compound, symmetry, case, functional, volume [Å³ per atom], experimental value
perovskite-type YRh3B, Pm-3m, +1.5% biaxial strain in the (110) plane, PBE, 15.2, unstrained YRh3B (Pm-3m): volume = 14.44 Å³/atom (diffraction)